r²SCAN+U gives Cr2O2F3 (C2/c, No. 15) (remark: the magnetic order is undecided) a maximum local magnetic moment of 2.14 Bohr magnetons, a μ_0M_s of 0.81 T, a Fermi-level spin polarization magnitude of 100 % and an energy of the lowest non-ferromagnetic order relative to the ferromagnetic state of 0.0 meV per magnetic atom.
DFT (r2SCAN) gives U5Si2P2 (Cmce, No. 64) a calculated bandgap energy of 0.00 eV.
r²SCAN+D4 predicts that H2IBrO2 (P1, No. 1) (remark: without LO-TO splitting) has a highest-frequency Γ mode without LO–TO splitting of 3617 cm^-1.
DFT (r2SCAN) gives CsSrBr3 (cesium strontium bromide) (Cmcm, No. 63) a cell volume per atom of 39.6 Å3/atom.
DFT (r2SCAN) gives SrPd5 intermetallic (P6/mmm, No. 191) a cell volume per atom of 18.6 Å3/atom. Experimentally, it has a volume of 18.37 Å³/atom (diffraction).
DFT (r2SCAN) predicts that sodium bismuth zinc oxide (NaBiZnO4) (Pc, No. 7) has a cell volume per atom of 14.3 Å3/atom.
hybrid DFT (HSE06) predicts that CuAlS2 (P3m1) has a calculated minimum direct energy gap of 2.78 eV. Experimentally, CuAlS2 (I-42d) has a band gap of 3.58 eV (single crystal, A exciton series limit, low temperature, exciton reflectivity).
hybrid DFT (HSE06) gives cesium tantalum selenide (CsTaSe3) (Pna2_1, No. 33) a calculated minimum direct energy gap of 0.49 eV.